Relaxed structures from a DFT study of interstitial Co in C (Fd-3m)

They can include metastable forms and reference structures, such as a clean host or a free molecule. Learned potentials proposed many of the starting structures, and made any amorphous part.

A periodic cell (C128Co, charge +2, net moment 1 μB), relaxed in DD-RSH-CAM with forces of up to 0.23 eV/Å left:
129
Lattice="7.1195 -7.1195 0 7.1195 0 7.1195 0 -7.1195 7.1195" pbc="T T T"
C 4.894 -3.998 1.349
C 3.109 -2.217 1.343
C 1.329 -0.441 1.336
C 6.681 -5.784 1.35
C 7.56 -8.451 2.229
C 5.784 -6.674 2.233
C 4.003 -4.895 2.234
C 2.223 -3.111 2.234
C 6.674 -7.561 3.119
C 4.896 -5.784 3.12
C 8.451 -5.785 3.123
C 3.115 -4.007 3.118
C 6.68 -4.01 3.118
C 4.908 -2.255 3.1
C 1.329 -2.224 3.119
C 3.052 -0.489 3.072
C 7.573 -10.223 4.007
C 9.331 -8.469 4.007
C 5.784 -8.447 4.006
C 4.006 -6.673 4.007
C 7.562 -6.671 4.009
C 2.227 -4.896 4.006
C 5.786 -4.896 4.007
C 4.005 -3.127 4.003
C 4.9 -0.609 4.836
C 6.682 -9.33 4.896
C 4.896 -7.561 4.895
C 8.451 -7.557 4.895
C 3.116 -5.785 4.895
C 6.673 -5.783 4.897
C 1.341 -4.003 4.894
C 4.896 -4.01 4.894
C 8.432 -3.979 4.909
C 3.105 -2.244 4.892
C 6.694 -2.245 4.897
C 10.048 -5.617 5.064
C 7.582 -12.002 5.797
C 5.791 -10.207 5.796
C 9.342 -10.24 5.785
C 11.111 -8.49 5.776
C 4.003 -8.446 5.785
C 7.57 -8.449 5.785
C 2.227 -6.674 5.784
C 5.786 -6.673 5.783
C 9.32 -6.668 5.808
C 4.005 -4.897 5.782
C 7.554 -4.889 5.791
C 5.785 -3.122 5.784
C 6.675 -11.122 6.677
C 4.894 -9.331 6.681
C 8.459 -9.345 6.673
C 3.115 -7.562 6.673
C 6.68 -7.562 6.669
C 10.241 -7.56 6.674
C 1.341 -5.785 6.677
C 4.897 -5.785 6.669
C 8.432 -5.772 6.701
C 3.116 -4.009 6.671
C 6.67 -4.002 6.678
C 4.895 -2.236 6.676
C 8.447 -2.212 6.684
C 6.703 -0.477 6.705
C 12.01 -5.788 6.789
C 10.183 -3.918 6.761
C 7.572 -13.791 7.577
C 5.791 -12.003 7.593
C 9.342 -12.015 7.56
C 4.004 -10.204 7.595
C 7.569 -10.234 7.565
C 11.122 -10.238 7.561
C 5.795 -8.46 7.553
C 9.349 -8.457 7.562
C 12.899 -8.464 7.575
C 2.223 -8.446 7.568
C 4.005 -6.677 7.553
C 7.568 -6.676 7.563
C 11.115 -6.683 7.596
C 5.785 -4.895 7.558
C 9.324 -4.881 7.597
C 7.558 -3.111 7.569
C 4.908 -7.579 8.424
C 3.106 -5.789 8.436
C 6.694 -5.783 8.434
C 4.896 -4.004 8.444
C 8.459 -11.126 8.455
C 6.683 -9.348 8.451
C 10.241 -9.346 8.454
C 8.464 -7.564 8.452
C 12.014 -7.57 8.468
C 10.227 -5.782 8.472
C 8.447 -3.996 8.468
C 6.672 -2.222 8.458
C 9.331 -13.792 9.33
C 11.112 -12.023 9.309
C 5.795 -10.247 9.339
C 9.349 -10.238 9.343
C 12.899 -10.225 9.335
C 4.028 -8.487 9.312
C 7.582 -8.462 9.337
C 11.124 -8.453 9.347
C 5.835 -6.702 9.28
C 9.345 -6.674 9.35
C 7.574 -4.893 9.338
C 7.571 -12.015 9.351
C 4.901 -5.843 10.071
C 10.241 -11.126 10.239
C 8.465 -9.348 10.235
C 12.014 -9.332 10.229
C 6.698 -7.578 10.221
C 10.237 -7.562 10.237
C 8.462 -5.785 10.232
C 6.704 -3.975 10.203
C 4.113 -6.956 10.843
C 9.32 -11.991 11.131
C 12.996 -11.928 11.077
C 7.569 -10.236 11.123
C 11.115 -10.204 11.117
C 5.835 -8.518 11.096
C 9.345 -8.45 11.125
C 7.583 -6.681 11.118
Co 11.814 -12.974 11.946
C 12.012 -11.013 12.011
C 10.228 -9.328 12.018
C 8.462 -7.567 12.015
C 6.747 -5.781 12.018
C 9.324 -10.202 12.919
C 7.574 -8.461 12.906
C 12.997 -13.84 12.991
C 10.99 -11.88 13.041

A periodic cell (C128Co, charge -1), relaxed in DD-RSH-CAM with forces of up to 0.21 eV/Å left:
129
Lattice="7.1195 -7.1195 0 7.1195 0 7.1195 0 -7.1195 7.1195" pbc="T T T"
C 6.665 -5.801 1.325
C 4.883 -4.016 1.33
C 1.316 -0.459 1.318
C 7.557 -8.489 2.214
C 5.775 -6.697 2.213
C 3.943 -4.993 2.183
C 2.007 -3.334 2.308
Co 3.682 -2.823 2.527
C 2.888 -4.269 3.013
C 6.673 -7.589 3.099
C 4.875 -5.813 3.1
C 8.445 -5.799 3.095
C 6.709 -4.054 3.11
C 1.286 -2.295 3.127
C 3.086 -0.416 3.053
C 5.132 -2.331 3.323
C 7.531 -10.26 4.017
C 5.781 -8.475 3.99
C 9.359 -8.493 3.972
C 3.995 -6.698 3.992
C 7.564 -6.701 3.988
C 2.183 -4.976 4.04
C 5.78 -4.925 3.997
C 4.194 -3.036 4.2
C 6.667 -9.37 4.887
C 4.891 -7.582 4.873
C 8.462 -7.595 4.871
C 3.106 -5.815 4.894
C 6.675 -5.814 4.878
C 10.233 -5.803 4.876
C 4.921 -4.056 4.933
C 1.327 -4.029 4.897
C 8.459 -4.024 4.884
C 3.161 -2.216 4.93
C 6.705 -2.232 4.912
C 4.895 -0.447 4.886
C 7.554 -12.029 5.782
C 9.354 -10.251 5.775
C 5.79 -10.248 5.761
C 4.003 -8.462 5.756
C 7.567 -8.479 5.767
C 11.125 -8.447 5.801
C 2.219 -6.685 5.763
C 5.782 -6.697 5.768
C 9.342 -6.698 5.763
C 4.005 -4.922 5.778
C 7.562 -4.918 5.769
C 5.808 -3.145 5.803
C 4.921 -9.355 6.623
C 3.097 -7.552 6.628
C 6.668 -11.14 6.668
C 8.457 -9.366 6.661
C 6.681 -7.588 6.657
C 10.236 -7.577 6.666
C 1.326 -5.801 6.664
C 4.892 -5.794 6.652
C 8.454 -5.808 6.652
C 12.007 -5.797 6.664
C 3.118 -4.024 6.662
C 6.68 -4.024 6.67
C 10.233 -4.006 6.654
C 4.901 -2.241 6.673
C 8.439 -2.239 6.652
C 6.669 -0.46 6.664
C 9.339 -12.027 7.548
C 4.026 -10.194 7.475
C 5.791 -8.469 7.548
C 2.173 -8.438 7.494
C 4.011 -6.662 7.522
C 7.561 -6.698 7.548
C 11.113 -6.704 7.54
C 5.78 -4.915 7.55
C 9.334 -4.917 7.539
C 7.551 -3.142 7.543
C 7.548 -13.809 7.556
C 5.774 -12.028 7.557
C 7.561 -10.252 7.556
C 11.123 -10.253 7.554
C 9.341 -8.475 7.551
C 12.902 -8.474 7.557
C 3.204 -9.137 8.201
C 8.452 -11.145 8.442
C 10.233 -9.365 8.442
C 8.449 -7.592 8.441
C 12.01 -7.585 8.439
C 4.926 -7.531 8.411
C 3.109 -5.792 8.43
C 6.663 -5.812 8.441
C 10.222 -5.843 8.411
C 8.398 -4.056 8.408
C 4.892 -4.024 8.441
C 6.671 -2.25 8.441
C 6.68 -9.365 8.458
C 3.905 -8.262 9.135
C 9.314 -13.785 9.325
C 7.568 -12.044 9.337
C 11.118 -12.031 9.327
C 9.341 -10.255 9.331
C 12.896 -10.256 9.332
C 7.563 -8.472 9.336
C 11.12 -8.476 9.33
C 5.789 -6.684 9.325
C 9.329 -6.712 9.327
C 7.527 -4.942 9.321
C 5.855 -10.28 9.389
C 10.232 -11.144 10.22
C 8.456 -9.365 10.224
C 12.01 -9.365 10.221
C 6.682 -7.571 10.227
C 10.229 -7.59 10.22
C 4.891 -5.802 10.215
C 8.419 -5.84 10.233
C 6.658 -4.033 10.224
C 11.116 -13.809 11.096
C 9.339 -12.034 11.109
C 12.891 -12.035 11.111
C 7.575 -10.258 11.122
C 11.118 -10.253 11.109
C 9.34 -8.475 11.11
C 5.838 -8.425 11.147
C 7.55 -6.702 11.112
C 12.011 -11.142 12
C 10.233 -9.361 11.997
C 8.451 -7.583 12.002
C 6.667 -5.801 12.005
C 12.895 -13.803 12.896
C 11.117 -12.028 12.889
C 9.338 -10.249 12.888
C 7.568 -8.474 12.9

A periodic cell (C128Co, charge +3), relaxed in DD-RSH-CAM with forces of up to 0.23 eV/Å left:
129
Lattice="7.1195 -7.1195 0 7.1195 0 7.1195 0 -7.1195 7.1195" pbc="T T T"
C 6.678 -5.791 1.321
C 4.898 -4.012 1.328
C 3.115 -2.23 1.328
C 1.333 -0.455 1.325
C 7.561 -8.465 2.216
C 5.781 -6.667 2.198
C 4.008 -4.901 2.214
C 2.235 -3.126 2.217
C 6.674 -7.541 3.083
C 4.896 -5.784 3.102
C 8.452 -5.788 3.1
C 3.123 -4.012 3.105
C 6.674 -4.011 3.104
C 1.362 -2.212 3.105
C 4.896 -2.233 3.104
C 3.112 -0.451 3.099
C 5.716 -8.329 3.934
C 9.362 -8.441 4.003
C 3.995 -6.664 3.996
C 7.564 -6.668 3.994
C 2.236 -4.906 3.99
C 5.783 -4.898 3.993
C 4.008 -3.121 3.994
C 7.718 -10.118 4.123
C 4.877 -7.535 4.918
C 8.468 -7.547 4.885
C 3.112 -5.787 4.889
C 6.674 -5.786 4.882
C 10.223 -5.798 4.879
C 1.359 -4.029 4.893
C 4.895 -4.011 4.882
C 8.45 -4.009 4.882
C 3.125 -2.228 4.885
C 6.674 -2.232 4.882
C 4.895 -0.456 4.88
C 6.844 -9.313 5.045
C 7.566 -12.026 5.775
C 9.36 -10.233 5.785
C 3.998 -8.456 5.787
C 11.127 -8.46 5.772
C 7.598 -8.384 5.838
C 2.222 -6.683 5.776
C 5.787 -6.667 5.784
C 9.348 -6.672 5.777
C 4.002 -4.899 5.771
C 7.564 -4.901 5.768
C 5.784 -3.123 5.767
C 5.804 -10.253 5.869
C 6.694 -11.154 6.693
C 8.472 -9.351 6.687
C 4.893 -9.343 6.685
C 3.11 -7.568 6.673
C 10.237 -7.571 6.66
C 6.674 -7.547 6.687
C 1.335 -5.797 6.663
C 4.885 -5.793 6.658
C 8.456 -5.788 6.661
C 12.02 -5.802 6.671
C 3.111 -4.014 6.66
C 6.677 -4.015 6.65
C 10.226 -4.007 6.676
C 4.895 -2.234 6.656
C 8.457 -2.229 6.662
C 6.677 -0.456 6.662
C 11.113 -10.239 7.537
C 12.903 -8.468 7.543
C 11.123 -6.682 7.548
C 5.783 -4.919 7.526
C 9.354 -4.906 7.548
C 7.585 -3.131 7.53
C 7.562 -13.806 7.552
C 5.784 -12.03 7.564
C 9.339 -12.023 7.551
C 4.002 -10.244 7.565
C 7.57 -10.242 7.568
C 2.222 -8.463 7.558
C 5.786 -8.455 7.564
C 9.345 -8.457 7.555
C 3.999 -6.682 7.554
C 7.572 -6.679 7.556
C 8.452 -11.134 8.444
C 6.674 -9.353 8.449
C 10.214 -9.356 8.427
C 4.887 -7.579 8.441
C 8.455 -7.575 8.446
C 12.02 -7.559 8.425
C 3.103 -5.795 8.439
C 6.662 -5.824 8.415
C 10.243 -5.792 8.443
C 4.855 -4.034 8.397
C 8.483 -4.013 8.422
C 6.699 -2.243 8.409
C 5.895 -3.27 9.155
C 9.337 -13.801 9.333
C 7.56 -12.02 9.333
C 11.108 -12.027 9.323
C 5.784 -10.242 9.337
C 9.329 -10.239 9.327
C 4.003 -8.464 9.336
C 7.561 -8.463 9.334
C 11.085 -8.438 9.275
C 5.778 -6.702 9.321
C 9.354 -6.689 9.329
C 7.656 -4.968 9.296
C 6.653 -4.239 9.949
C 10.212 -11.127 10.211
C 8.447 -9.35 10.224
C 6.673 -7.579 10.221
C 10.211 -7.549 10.24
C 4.859 -5.832 10.192
C 8.483 -5.819 10.226
C 11.813 -9.134 10.273
Co 12.993 -10.225 10.998
C 11.111 -13.812 11.114
C 12.891 -12.133 11.079
C 9.333 -12.02 11.113
C 7.559 -10.241 11.113
C 11.021 -10.216 11.124
C 5.783 -8.465 11.112
C 9.326 -8.454 11.118
C 7.571 -6.695 11.11
C 10.194 -9.324 12.04
C 8.449 -7.571 12.009
C 6.687 -5.811 11.998
C 11.929 -11.196 12.086
C 12.902 -13.81 12.892
C 11.092 -12.051 12.922
C 9.332 -10.243 12.902
C 7.561 -8.464 12.892

A periodic cell (C128Co, charge +3, net moment 2 μB), relaxed in DD-RSH-CAM with forces of up to 0.21 eV/Å left:
129
Lattice="7.1195 -7.1195 0 7.1195 0 7.1195 0 -7.1195 7.1195" pbc="T T T"
C 6.673 -5.791 1.325
C 4.892 -4.011 1.33
C 3.108 -2.233 1.327
C 1.328 -0.456 1.321
C 7.559 -8.465 2.218
C 5.787 -6.67 2.209
C 4.01 -4.899 2.217
C 2.235 -3.121 2.219
C 6.682 -7.543 3.096
C 4.893 -5.785 3.104
C 8.451 -5.789 3.102
C 3.115 -4.009 3.105
C 6.672 -4.01 3.105
C 1.354 -2.216 3.108
C 4.892 -2.233 3.104
C 3.108 -0.456 3.1
C 9.372 -8.433 4.011
C 5.796 -8.345 4.004
C 4 -6.668 3.993
C 7.575 -6.664 3.997
C 2.235 -4.896 3.993
C 5.786 -4.898 3.993
C 4.01 -3.119 3.995
C 7.763 -10.085 4.149
C 4.883 -7.545 4.893
C 8.473 -7.541 4.895
C 3.108 -5.787 4.881
C 6.674 -5.784 4.883
C 10.222 -5.8 4.882
C 1.354 -4.006 4.898
C 4.892 -4.01 4.88
C 8.45 -4.011 4.881
C 3.122 -2.225 4.889
C 6.672 -2.233 4.88
C 4.891 -0.457 4.882
C 6.786 -9.213 5.025
C 7.56 -12.015 5.77
C 9.371 -10.223 5.8
C 4.004 -8.459 5.775
C 11.134 -8.457 5.777
C 2.221 -6.681 5.769
C 5.787 -6.668 5.779
C 9.357 -6.667 5.783
C 4.002 -4.899 5.767
C 7.566 -4.899 5.77
C 5.785 -3.122 5.767
C 5.797 -10.232 5.89
C 7.629 -8.379 5.855
C 4.881 -5.797 6.649
C 6.682 -11.139 6.693
C 4.882 -9.34 6.69
C 8.473 -9.338 6.694
C 3.107 -7.571 6.662
C 10.238 -7.568 6.667
C 6.667 -7.544 6.689
C 1.328 -5.793 6.658
C 8.453 -5.784 6.664
C 12.017 -5.8 6.672
C 3.107 -4.014 6.658
C 6.671 -4.015 6.65
C 10.223 -4.009 6.673
C 4.892 -2.233 6.656
C 8.454 -2.233 6.657
C 6.674 -0.455 6.66
C 9.336 -12.022 7.548
C 11.107 -10.24 7.531
C 12.906 -8.461 7.542
C 3.998 -6.686 7.547
C 5.773 -4.918 7.521
C 7.576 -3.126 7.533
C 7.561 -13.802 7.551
C 5.787 -12.026 7.566
C 4 -10.241 7.566
C 7.575 -10.236 7.571
C 2.222 -8.465 7.552
C 5.787 -8.454 7.566
C 9.356 -8.452 7.567
C 7.578 -6.673 7.56
C 11.132 -6.679 7.556
C 9.353 -4.897 7.554
C 8.451 -11.132 8.446
C 10.223 -9.351 8.434
C 4.881 -7.583 8.437
C 12.018 -7.564 8.434
C 3.096 -5.801 8.433
C 6.646 -5.824 8.408
C 10.237 -5.789 8.445
C 4.842 -4.041 8.377
C 8.465 -4.01 8.426
C 6.684 -2.243 8.406
C 6.673 -9.35 8.451
C 8.454 -7.568 8.45
C 12.901 -10.307 9.166
C 9.336 -13.805 9.331
C 7.564 -12.019 9.334
C 11.103 -12.036 9.317
C 5.786 -10.241 9.337
C 9.337 -10.241 9.328
C 4.003 -8.466 9.335
C 7.567 -8.463 9.335
C 11.098 -8.433 9.303
C 5.775 -6.71 9.317
C 9.353 -6.679 9.337
C 7.63 -4.94 9.293
C 6.571 -4.275 9.947
C 10.21 -11.141 10.212
C 8.45 -9.352 10.224
C 11.91 -9.281 10.171
C 6.671 -7.582 10.219
C 10.223 -7.56 10.225
C 4.845 -5.853 10.193
C 8.465 -5.806 10.224
C 11.108 -13.82 11.113
C 12.894 -12.178 11.056
C 9.338 -12.025 11.112
Co 13.085 -10.291 11.058
C 7.565 -10.242 11.112
C 11.042 -10.238 11.114
C 5.785 -8.465 11.112
C 9.338 -8.457 11.111
C 7.574 -6.697 11.108
C 10.21 -9.34 12.013
C 8.453 -7.576 12
C 6.682 -5.824 11.991
C 11.916 -11.189 12.072
C 12.906 -13.81 12.893
C 11.098 -12.05 12.922
C 9.338 -10.242 12.896
C 7.565 -8.464 12.888

A periodic cell (C128Co, charge +1, net moment 2 μB), relaxed in HSE06 with forces of up to 0.31 eV/Å left:
129
Lattice="7.1195 -7.1195 0 7.1195 0 7.1195 0 -7.1195 7.1195" pbc="T T T"
C 6.676 -5.792 1.324
C 4.896 -4.012 1.328
C 3.117 -2.232 1.324
C 1.337 -0.45 1.321
C 7.566 -8.461 2.21
C 5.784 -6.67 2.205
C 4.006 -4.9 2.214
C 2.235 -3.121 2.205
C 6.686 -7.542 3.091
C 4.895 -5.786 3.101
C 8.454 -5.791 3.103
C 3.121 -4.011 3.101
C 6.675 -4.011 3.102
C 1.365 -2.223 3.094
C 4.895 -2.233 3.104
C 3.118 -0.453 3.102
C 7.685 -10.241 3.994
C 9.356 -8.453 3.991
C 5.781 -8.339 3.987
C 3.997 -6.67 3.992
C 7.571 -6.67 3.991
C 2.237 -4.909 3.992
C 5.784 -4.899 3.991
C 4.007 -3.123 3.993
C 8.47 -7.557 4.885
C 4.887 -7.542 4.892
C 3.117 -5.792 4.882
C 6.675 -5.786 4.881
C 10.219 -5.809 4.886
C 1.366 -4.022 4.891
C 4.898 -4.012 4.882
C 8.449 -4.013 4.882
C 3.121 -2.232 4.881
C 6.674 -2.231 4.881
C 4.895 -0.459 4.883
C 6.785 -9.248 4.987
C 7.564 -12.022 5.773
C 9.356 -10.243 5.779
C 4.003 -8.461 5.773
C 11.124 -8.464 5.771
C 7.61 -8.414 5.82
C 2.224 -6.683 5.772
C 5.785 -6.67 5.779
C 9.343 -6.683 5.772
C 4.004 -4.9 5.77
C 7.561 -4.9 5.77
C 5.785 -3.122 5.769
C 5.784 -10.243 5.899
C 6.685 -11.142 6.695
C 4.886 -9.342 6.692
C 8.473 -9.349 6.677
C 3.115 -7.571 6.663
C 6.678 -7.557 6.679
C 10.236 -7.573 6.661
C 1.337 -5.792 6.663
C 4.895 -5.79 6.659
C 8.454 -5.79 6.66
C 12.012 -5.809 6.677
C 3.117 -4.012 6.661
C 6.676 -4.013 6.656
C 10.218 -4.015 6.679
C 4.896 -2.232 6.656
C 8.455 -2.232 6.661
C 6.675 -0.454 6.66
C 11.118 -10.242 7.54
C 12.903 -8.454 7.54
C 5.784 -4.911 7.539
C 7.571 -3.122 7.538
C 7.562 -13.801 7.55
C 5.783 -12.031 7.564
C 9.344 -12.021 7.553
C 3.997 -10.242 7.565
C 7.573 -10.242 7.564
C 2.224 -8.461 7.552
C 5.783 -8.455 7.565
C 9.343 -8.46 7.553
C 4.005 -6.681 7.551
C 7.563 -6.681 7.551
C 11.122 -6.682 7.552
C 9.343 -4.904 7.552
C 8.455 -11.131 8.444
C 6.675 -9.353 8.447
C 10.22 -9.349 8.424
C 4.895 -7.572 8.443
C 8.453 -7.573 8.443
C 12.012 -7.556 8.426
C 3.115 -5.793 8.442
C 6.678 -5.809 8.427
C 10.237 -5.791 8.444
C 4.888 -4.021 8.411
C 8.472 -4.014 8.425
C 6.686 -2.222 8.411
C 12.907 -10.242 9.21
C 9.344 -13.801 9.333
C 7.563 -12.021 9.333
C 11.123 -12.021 9.33
C 5.783 -10.241 9.336
C 9.332 -10.24 9.325
C 4.005 -8.463 9.333
C 7.563 -8.465 9.333
C 11.073 -8.414 9.284
C 5.783 -6.694 9.325
C 9.341 -6.681 9.33
C 7.613 -4.95 9.282
C 11.91 -9.24 10.114
C 6.78 -4.117 10.109
C 10.204 -11.141 10.212
C 8.449 -9.353 10.222
C 6.677 -7.578 10.22
C 10.218 -7.553 10.219
C 4.886 -5.82 10.212
C 8.47 -5.807 10.22
C 11.118 -13.813 11.112
C 12.903 -12.143 11.111
C 9.332 -12.029 11.112
C 7.559 -10.242 11.113
C 10.999 -10.242 11.114
Co 12.898 -10.243 11.113
C 5.784 -8.463 11.111
C 9.332 -8.456 11.111
C 7.571 -6.695 11.113
C 10.204 -9.342 12.013
C 8.455 -7.574 12.001
C 6.686 -5.82 12.009
C 11.905 -11.237 12.111
C 12.904 -13.813 12.897
C 11.075 -12.069 12.94
C 9.33 -10.242 12.899
C 7.563 -8.463 12.891

A periodic cell (C128Co, net moment 1 μB), relaxed in HSE06 with forces of up to 0.17 eV/Å left:
129
Lattice="7.1195 -7.1195 0 7.1195 0 7.1195 0 -7.1195 7.1195" pbc="T T T"
C 7.345 -6.797 0.7
C 4.905 -4.025 1.342
C 6.629 -5.78 1.398
C 3.142 -2.279 1.382
C 1.289 -0.496 1.478
C 4.012 -4.912 2.231
C 2.23 -3.145 2.247
C 7.552 -8.518 2.292
C 5.758 -6.688 2.267
C 6.664 -7.593 3.15
C 4.901 -5.804 3.127
C 8.454 -5.801 3.135
C 3.126 -4.014 3.114
C 6.685 -4.021 3.125
C 1.335 -2.261 3.145
C 4.904 -2.239 3.127
C 3.12 -0.465 3.133
C 7.568 -10.249 4.014
C 5.781 -8.477 4.027
C 9.346 -8.475 4.021
C 4.035 -6.685 3.989
C 7.563 -6.696 4.024
C 2.241 -4.882 3.98
C 5.794 -4.911 4.014
C 4.014 -3.128 4.013
C 3.208 -5.743 4.82
C 6.677 -9.366 4.91
C 4.902 -7.583 4.904
C 8.458 -7.584 4.909
C 6.68 -5.805 4.908
C 10.237 -5.805 4.908
C 1.339 -3.992 4.879
C 4.915 -4.014 4.903
C 8.459 -4.031 4.903
C 6.661 -2.264 4.889
C 3.123 -2.238 4.905
C 4.895 -0.464 4.908
C 2.31 -6.489 5.605
C 7.567 -11.982 5.765
C 5.786 -10.255 5.8
C 9.353 -10.239 5.789
C 4.021 -8.482 5.793
C 7.566 -8.473 5.797
C 11.125 -8.474 5.798
C 5.79 -6.695 5.796
C 9.346 -6.696 5.798
C 4.039 -4.888 5.783
C 7.567 -4.918 5.797
C 5.784 -3.14 5.795
C 1.468 -5.596 6.522
C 6.678 -11.136 6.683
C 4.906 -9.372 6.687
C 8.459 -9.361 6.684
C 3.216 -7.625 6.726
C 6.68 -7.585 6.687
C 10.237 -7.584 6.687
Co 1.358 -7.323 6.696
C 4.907 -5.801 6.682
C 8.459 -5.806 6.687
C 12.013 -5.801 6.69
C 3.145 -3.996 6.681
C 6.675 -4.034 6.688
C 10.243 -4.033 6.687
C 4.885 -2.259 6.691
C 8.462 -2.322 6.693
C 6.562 -0.499 6.733
C 5.784 -12.029 7.579
C 9.372 -11.99 7.551
C 4.017 -10.266 7.582
C 7.567 -10.252 7.573
C 11.128 -10.25 7.573
C 2.287 -8.576 7.635
C 5.79 -8.475 7.577
C 9.345 -8.474 7.574
C 12.859 -8.513 7.594
C 4.027 -6.695 7.583
C 7.567 -6.695 7.575
C 11.122 -6.696 7.578
C 5.786 -4.918 7.575
C 9.348 -4.918 7.577
C 7.561 -3.161 7.587
C 8.46 -11.141 8.457
C 6.681 -9.363 8.463
C 10.235 -9.365 8.465
C 4.907 -7.583 8.475
C 8.459 -7.584 8.463
C 12 -7.591 8.48
C 3.107 -5.809 8.453
C 6.678 -5.806 8.464
C 10.24 -5.804 8.464
C 4.893 -4.031 8.465
C 8.459 -4.034 8.471
C 6.669 -2.266 8.479
C 9.347 -6.692 9.349
C 9.334 -13.814 9.378
C 7.566 -12.028 9.361
C 11.118 -12.04 9.353
C 5.791 -10.252 9.355
C 9.343 -10.257 9.351
C 12.898 -10.267 9.362
C 4.015 -8.476 9.366
C 7.566 -8.473 9.351
C 11.119 -8.477 9.358
C 5.786 -6.695 9.355
C 7.566 -4.915 9.353
C 10.233 -11.147 10.244
C 8.459 -9.367 10.237
C 6.672 -7.581 10.236
C 10.245 -7.581 10.235
C 4.893 -5.808 10.245
C 8.461 -5.792 10.229
C 6.677 -4.029 10.249
C 12.013 -9.368 10.251
C 11.124 -13.816 11.139
C 9.343 -12.036 11.137
C 12.902 -12.038 11.137
C 7.568 -10.259 11.129
C 11.122 -10.257 11.137
C 5.784 -8.472 11.133
C 9.354 -8.474 11.114
C 7.554 -6.681 11.105
C 8.464 -7.554 11.916
C 12.016 -11.146 12.028
C 10.234 -9.362 12.027
C 6.682 -5.801 12.029
C 12.892 -13.813 12.927
C 11.126 -12.037 12.918
C 9.351 -10.275 12.911
C 7.514 -8.556 12.888

A periodic cell (C128Co, net moment 1 μB), relaxed in HSE06 with forces of up to 0.25 eV/Å left:
129
Lattice="7.1195 -7.1195 0 7.1195 0 7.1195 0 -7.1195 7.1195" pbc="T T T"
C 5.07 -3.916 1.216
C 3.222 -2.042 1.2
C 6.694 -5.774 1.346
C 1.353 -0.431 1.343
C 7.582 -8.455 2.228
C 5.79 -6.664 2.231
C 3.854 -5.059 2.307
C 2.054 -3.283 2.32
Co 3.852 -3.237 2.318
C 6.694 -7.555 3.114
C 4.879 -5.798 3.133
C 8.477 -5.77 3.113
C 2.833 -4.295 3.104
C 6.71 -3.988 3.112
C 1.323 -2.249 3.136
C 3.141 -0.418 3.108
C 5.027 -2.108 3.184
C 7.561 -10.231 4.03
C 9.372 -8.458 3.991
C 5.802 -8.442 4.004
C 4.014 -6.683 4.027
C 7.584 -6.662 3.999
C 5.788 -4.873 3.993
C 2.158 -4.969 4.116
C 4.133 -2.991 4.098
C 6.694 -9.333 4.896
C 4.914 -7.552 4.896
C 8.481 -7.557 4.883
C 3.121 -5.797 4.931
C 6.692 -5.766 4.883
C 10.257 -5.768 4.896
C 1.329 -4.006 4.934
C 4.927 -3.977 4.902
C 8.478 -3.989 4.895
C 3.151 -2.197 4.905
C 6.714 -2.203 4.911
C 4.925 -0.412 4.91
C 7.574 -12.003 5.805
C 5.817 -10.214 5.775
C 9.37 -10.224 5.785
C 4.03 -8.427 5.776
C 7.59 -8.44 5.778
C 11.147 -8.427 5.796
C 2.243 -6.668 5.802
C 5.804 -6.653 5.777
C 9.365 -6.663 5.777
C 4.022 -4.876 5.784
C 7.581 -4.879 5.778
C 5.815 -3.099 5.795
C 4.949 -9.299 6.633
C 6.708 -11.111 6.67
C 8.487 -9.33 6.667
C 10.257 -7.552 6.672
C 3.133 -7.535 6.667
C 6.707 -7.538 6.664
C 1.353 -5.776 6.69
C 4.917 -5.758 6.669
C 8.475 -5.772 6.663
C 12.032 -5.769 6.682
C 3.138 -3.99 6.676
C 6.695 -3.987 6.671
C 10.262 -3.983 6.669
C 4.918 -2.209 6.68
C 8.476 -2.214 6.682
C 6.695 -0.432 6.686
C 4.07 -10.176 7.47
C 2.234 -8.415 7.549
C 7.579 -13.783 7.58
C 5.829 -12.009 7.552
C 9.365 -11.998 7.568
C 7.602 -10.213 7.557
C 11.143 -10.219 7.567
C 5.827 -8.419 7.555
C 9.367 -8.443 7.562
C 12.92 -8.442 7.572
C 7.587 -6.658 7.561
C 11.136 -6.673 7.558
C 4.031 -6.643 7.557
C 5.802 -4.876 7.562
C 9.355 -4.887 7.559
C 7.571 -3.109 7.56
C 6.742 -9.298 8.445
C 4.954 -7.502 8.444
C 10.221 -5.828 8.431
C 8.415 -4.028 8.433
C 8.481 -11.108 8.456
C 10.256 -9.331 8.457
C 8.473 -7.56 8.454
C 12.029 -7.554 8.457
C 3.137 -5.765 8.454
C 6.686 -5.775 8.453
C 4.912 -3.99 8.456
C 6.691 -2.216 8.456
C 9.363 -13.775 9.347
C 7.589 -12.001 9.347
C 11.143 -11.999 9.347
C 5.905 -10.182 9.326
C 9.366 -10.22 9.347
C 12.919 -10.225 9.347
C 7.599 -8.428 9.345
C 11.141 -8.445 9.35
C 4.066 -8.336 9.318
C 9.334 -6.693 9.344
C 5.817 -6.644 9.345
C 7.545 -4.911 9.344
C 10.256 -11.11 10.236
C 8.48 -9.328 10.237
C 12.034 -9.334 10.236
C 10.245 -7.563 10.24
C 6.712 -7.535 10.244
C 4.916 -5.767 10.238
C 6.681 -4.001 10.243
C 8.425 -5.82 10.257
C 11.144 -13.773 11.13
C 9.364 -11.999 11.125
C 12.915 -12.002 11.132
C 7.592 -10.218 11.129
C 11.143 -10.22 11.127
C 9.363 -8.447 11.133
C 7.567 -6.675 11.139
C 5.858 -8.387 11.154
C 12.035 -11.108 12.017
C 10.258 -9.331 12.018
C 8.474 -7.557 12.027
C 6.687 -5.772 12.028
C 12.919 -13.773 12.921
C 11.144 -11.999 12.906
C 9.363 -10.22 12.907
C 7.59 -8.444 12.919
